formula; symmetry; expt.; theory; result
layered LiRhO2; R-3m; -; r2SCAN meta-GGA; volume 9.4 Å³/atom
BaO; P4/nmm; BaO (Fm-3m): formation enthalpy -548 kJ/mol, or -2.84 eV/atom (quoted experimental value); HSE06 hybrid DFT; energy of formation -2.43 eV/atom
KLiO; P4/nmm; -; r²SCAN+rVV10; volume 12.7 Å³/atom
Li₂MgTl; F4̄3m; -; r²SCAN with the coupling to phonons; Sommerfeld coefficient γ in r2SCAN 3.60 mJ/(mol K²)